Calculated properties

In₂PAs (space group P3m1)
functional: SCAN
remark: doubtful: it includes the strain energy of another functional's geometry
formation energy from the elements: -0.32 eV per atom

layered perovskite K₂NiF₄, applied [100]–[001] shear of +3%
functional: SevenNet-0 (machine-learned potential)
elastic strain energy: 0.677 meV/atom
shear stress: 0.456 GPa

FeI₂, isolated sheet, in-plane εxx = εyy = +1.2%
functional: RPBE
workfunction: 4.85 eV

CuAuSn₈ (space group C222)
functional: DFT-PBEsol
remark: doubtful: the k-mesh, or the interpolation on it, may be too coarse
a: 6.436 Å
lattice constant b: 11.61 Å
c-axis length: 6.452 Å

CdSnMgO3 (space group P4mm)
functional: PBE+D3(BJ)
hole eff. mass (directional harmonic avg.): 0.674 mₑ

LiNbO₂ (space group P6₃/mmc)
functional: DFT-PBE
a: 2.919 Å
c-axis length: 10.52 Å
theoretical density: 5.640 g cm⁻³
average nearest-neighbor distance: 2.134 Å
shortest Li nearest-neighbour distance: 2.129 Å
maximum distance from Li to its first-shell neighbors: 2.129 Å
lab value: a = 2.9, c = 10.46 Å (experimental value quoted from earlier work)

PdPtZn2 (space group P4/mmm)
functional: DFT-PBE
theoretical density: 12.34 g cm⁻³
average nearest-neighbor distance: 2.666 Å
a: 3.146 Å
c-axis length: 5.878 Å
mean bond length between the Pt site and its 8 nearest neighbours: 2.667 Å

InGaAl2S6 (space group Pm)
functional: DFT-PBEsol
volume per atom: 22.7 A^3/atom

Nb₂MoReS₈ (space group Pmm2)
functional: PBE+D3(BJ)
maximum distance from Nb to its first-shell neighbors: 2.451 Å

AlB₃As₄ (space group Imm2)
functional: PBE+D3(BJ)
theoretical density: 3.916 g cm⁻³
average nearest-neighbor distance: 2.011 Å
a: 3.515 Å
lattice constant b: 13.83 Å
c-axis length: 6.264 Å
mean first-shell distance at the As site: 2.013 Å

Mg4PdO6 (space group R-3c)
functional: MACE-MPA-0 (machine-learned potential)
formation energy from the elements: -2.00 eV per atom

L12 Ni3Fe (space group Pm-3m), -1.5% biaxial strain in the (001) plane
functional: DFT (LDA)
remark: doubtful: it includes the strain energy of another functional's geometry
elastic strain energy: -11.99 meV/atom

InGaO₃ (space group Cm), (100) in-plane biaxial strain of +3%
functional: PET-OMAD-S (machine-learned potential)
elastic strain energy: 12.69 meV/atom
mean in-plane stress (negative in compression): 4.989 GPa

Sn5CdO6 (space group P4mm)
functional: r²SCAN+D3(BJ)
formation energy from the elements: -1.30 eV per atom

Sr₂AlTaO₆ (space group P4/mmm)
functional: revPBE
remark: doubtful
electron band mass: 0.43 mₑ

MgIn2SbP (space group P63mc)
functional: DFT-PBE
theoretical density: 5.015 g cm⁻³
average nearest-neighbor distance: 2.786 Å
a: 4.123 Å
c-axis length: 18.30 Å
mean bond length between the Mg site and its 6 nearest neighbours: 2.924 Å

Ni₂Ge (space group P6₃/mmc), at a pressure of 15 GPa
functional: DFT-r2SCAN
volume per atom: 10.8 A^3/atom

BaSrTi2O6 (space group P4/mmm), -0.75% biaxial strain in the (100) plane
functional: rigid-ion Morse (force field)
volume per atom: 12.4 A^3/atom

alpha-quartz SiO2 (space group P3221), at 6 GPa
functional: DFT-PBEsol
lowest ω_opt(Γ) (< 0 if imaginary): 144.6 cm^-1
direction-averaged optical dielectric constant: 2.673
orientationally averaged refractive index in the long-wavelength limit: 1.635
birefringence Δn (ne − no): 0.013
lab value: SiO2 (quartz, P3121) at ambient pressure: refractive index = 1.553 (at 589.3 nm, 293 K), size of the birefringence = 0.009 (amethyst quartz); SiO2 (α-quartz, P3121) at ambient pressure: electronic permittivity = 2.4

EuIrGe3 (space group I4mm)
functional: DFT-PBEsol
formation energy from the elements: -0.67 eV per atom

Co (space group Fm-3m)
functional: DFT (LDA)
density of electronic states g(E) within roughly 0.2 eV on either side of the Fermi level: 1.109 states/eV per atom
average band velocity magnitude at EF: 3.824 10⁵ m/s
spin polarization around the Fermi energy: -70.91 %
largest local spin magnetic moment μ_spin: 1.601 μB
lab value: Co (cubic close-packed (fcc), nanocrystalline, Fm-3m): ordered moment = 1.8 μB (film, 21.6 nm, for Co, 300 K, SQUID magnetometry)

VMnAlC (space group P3m1), P3m1 configuration, 17% heteroatomic pairs
functional: DFT-PBE
formation energy from the elements: -0.36 eV per atom

K₂TaNbO₆ (space group P4/mmm), applied [110]–[001] shear of +1.5%
functional: DFT-PBEsol
remark: doubtful
hole eff. mass (directional harmonic avg.): 1.453 mₑ

CoCu₂ (space group P3̄m1)
functional: MACE-MPA-0 (machine-learned potential)
GH: 66.21 GPa
VRH-averaged elastic modulus E: 173.1 GPa
C11: 270.6 GPa
C12: 117.3 GPa
C13: 75.56 GPa
C33: 270.8 GPa